With SG4, we obtain for the (11-20) surface of In4PSb3 [R3m] (11.2 Å film) a CBM depth below vacuum of 3.95 eV. With HISS+SOC, we obtain for a sheet of AlInS3 [C2/m, #12] (2 layers) a CBM depth below vacuum of 4.96 eV. Measurements on GeSe (Pnma) find an electron affinity of 4.27 eV (ionisation energy less the band gap). With r2SCAN meta-GGA, we obtain for the (010) surface of germanium monoselenide (GeSe) [Imm2, #44] (15.8 Å film) a CBM depth below vacuum of 4.45 eV. With mBEEF, we obtain for the (10-10) surface of CsI3V [P63/mmc, #194] (20.7 Å film) (remark: not the ground state) a CBM depth below vacuum of 2.37 eV. Calculations on a sheet of S4SnTe [C2/m, #12] (2 layers) with r2SCAN+D3(BJ)-ATM+SOC yield a CBM depth below vacuum of 5.09 eV. With HSEsol, we obtain for a (11-20) film of FGeSr (about 8 Å thick (on the ordered crystal's own axes)) a CBM depth below vacuum of 2.84 eV. Calculations on the (110) surface of LiSe2Tl [I-42d, #122] (4.2 Å film) with sX-LDA yield a CBM depth below vacuum of 4.36 eV. With vdW-DF3-opt1, we obtain for the (100) surface of Ba2I2MgS2 [I4/mmm, #139] (9.9 Å film) a CBM depth below vacuum of 2.67 eV. Calculations on the (010) surface of ordered Hg0.2Zn0.8Te [Imm2, #44] (10.9 Å film) with DFT-LDA yield a CBM depth below vacuum of 3.97 eV. Calculations on the (010) surface of SeTe2Zn3 [Cc, #9] (12.6 Å film) with r2SCAN+D4 yield a CBM depth below vacuum of 3.43 eV. Calculations on a Rh_Co center in a sheet of AlCl6Co (1 in 4) with r2SCAN meta-GGA yield a CBM depth below vacuum of 5.50 eV. Calculations on a F_O center (site 2 of 2) in a sheet of molybdenum dioxydichloride (MoO2Cl2) (1 in 8) with r2SCAN meta-GGA yield a CBM depth below vacuum of 6.11 eV.